Computed values

BaPdSiGe2 (I4mm), +2% biaxial strain in the (100) plane | DFT-PBEsol | volume 21 Å^3/atom
ScInCl4Br2 (C2) | rVV10 | volume 28 Å^3/atom
SiH3Cl (Cmc21), external pressure of 4 GPa | r²SCAN+D3(BJ) | volume 12 Å^3/atom
HfZrCo2Zn (Imm2), +2.25% strain applied along the [010] axis | OFR2 | volume 15 Å^3/atom
TaMo2Mn (Immm) | r²SCAN+rVV10 | volume 15 Å^3/atom
IrAgCu2 (P4/mmm), external pressure of 2.5 GPa | r²SCAN+SOC | volume 13 Å^3/atom
NaInRuH6 (P312) | optB88-vdW | volume 11 Å^3/atom
MnRu2Al (R-3m) | N12 | volume 13 Å^3/atom
VCo3 (Pm-3m) | SCAN | volume 10 Å^3/atom; vs experimental value: VCo3 (P6/mmm): volume 11.21 Å³/atom (diffraction)
In2BPSb2 (I-4m2) | PET-OMAD-S (machine-learned potential) | volume 25 Å^3/atom
PbSnS2 (P4/mmm) | DFT (r2SCAN) | volume 26 Å^3/atom
Ge3Si5 (R3m), -1.6% uniaxial strain along [0001] | DFT (r2SCAN) | volume 21 Å^3/atom
Sr2Ge4Sb3As (Cm) | DFT-PBEsol | volume 26 Å^3/atom
SrAg2Se2 (I4/mmm) | SevenNet-0 (machine-learned potential) | volume 24 Å^3/atom
rhombohedral WS2, external pressure of 1.5 GPa | GFN1-xTB (tight binding) | volume 17 Å^3/atom; vs experimental value: WS2 (R3m) at ambient pressure: volume 17.74 Å³/atom (diffraction)
YNiHgGe2 (I-4m2), +2.25% equibiaxial strain in (001) | DFT (LDA) | volume 18 Å^3/atom